First-principles data

Al4Zr2C5 (R-3m), +1.5% biaxial strain in the (0001) plane | PBEsol | mean atomic volume 12.2 Å3/atom [measured: unstrained Al4Zr2C5 (R3m): volume = 11.86 Å³/atom (diffraction)]
AlGaSSe (P3m1, trigonal), +2.4% biaxial strain in the (0001) plane, other dimensions held | HSE06@PBE | theoretical band-gap energy 1.87 eV